Computed values

formula, symmetry, case, observed, functional, remark, result
SrCa3Hf4Sb8, "R-3m, No. 166", 4 GPa, -, vdW-DF, -, density of states within about 0.4 eV of the Fermi level 0.229 states/eV per atom
TiPt3S8, "C2/m, No. 12", -, -, r2SCAN+rVV10, -, formation energy -0.75 eV/atom
Sr3Tl, "P4/mmm, No. 123", -, -, DFT-LDA, doubtful: it relaxed to a cell whose proportions differ from the given one's by over 8%, volume 38.8 Å³/atom
mu-Nb6Co7, "R-3m, No. 166", 20 GPa, -, r²SCAN, -, computed band gap 0.00 eV
ScB4N5, "Imm2, No. 44", -, -, r²SCAN, -, median energy of the optical transitions 7.715 eV
B2 CaTe, -, -, -, SCAN, -, computed smallest direct gap 0.211 eV
TaMoN2, "P-6m2, No. 187", -, -, PET-OMat-S (machine-learned potential), -, volume 10.6 Å³/atom
CuBi, "Pmma, No. 51", -, -, SCAN+rVV10, -, density of states within about 0.2 eV of the Fermi level 0.317 states/eV per atom
tetradymite-type Sb2SeTe2, -, sheared by +3.6% between the [1-100] and [0001] axes, "unstrained Sb2SeTe2 (R-3m): band gap 0.34 eV (296 K, optical transmission)", r2SCAN+D3(BJ), -, computed band gap 0.15 eV
In8Sb2AsP3, "Pm, No. 6", -, -, r2SCAN+rVV10, -, density of states within about 0.4 eV of the Fermi level 0.315 states/eV per atom
In2AlPSb2, "F222, No. 22", -, -, PET-OMAD-S (machine-learned potential), -, formation energy 0.04 eV/atom
Ba2ScRuO6, "Fm-3m, No. 225", -, -, MACE-MPA-0 (machine-learned potential), not the ground state, volume 13.9 Å³/atom
CuRhF6, R-3, -, -, BEEF-vdW, -, net magnetic moment 0.25 μB/atom
In3GaAs2Sb2, "Fmm2, No. 42", (001) plane strained biaxially by +0.75%, -, DFT-LDA, -, "energy relative to the unstrained cell 0.786 meV/atom; mean in-plane stress, positive in tension 0.560 GPa"
Co3Pd5, P4/mmm, +3% biaxial strain in the (001) plane, -, HSE, -, density of states within about 0.2 eV of the Fermi level 0.316 states/eV per atom; spin polarisation near the Fermi level -38.32 %; largest spin moment on one atom 2.443 μB
Ga3AlNSb3, "R3m, No. 160", -, -, GGA-PBEsol, -, volume 24.4 Å³/atom
Ru2AgNiAl4, "P4mm, No. 99", -, -, WC, -, formation energy -0.53 eV/atom
SrCuSe2, "Cmcm, No. 63", -, -, HSE, doubtful: it includes the strain energy of another functional's geometry, formation energy -1.16 eV/atom
LaSn2BiO6, R-3, -, -, optB88-vdW, -, mean electron effective mass 0.73 m_e
Ga4Se3S, "P63mc, No. 186", 6 GPa, -, SOGGA11-X, -, computed band gap 3.15 eV
LaMn2Si2C, "P4/mmm, No. 123", FM ordering, -, BLYP, -, density of states within about 0.4 eV of the Fermi level 0.773 states/eV per atom; spin polarisation near the Fermi level -8.46 %; largest spin moment on one atom 0.317 μB
TaW2, "Fd-3m, No. 227", -, -, r²SCAN, -, bulk modulus 272 GPa
KRhSe2, "R-3m, No. 166", -1% strain applied along the [0001] axis, -, GGA-PBEsol, -, mean electron effective mass 0.28 m_e
LaPtGa5, P4/mmm, -, -, DFT-LDA, -, computed band gap 0.00 eV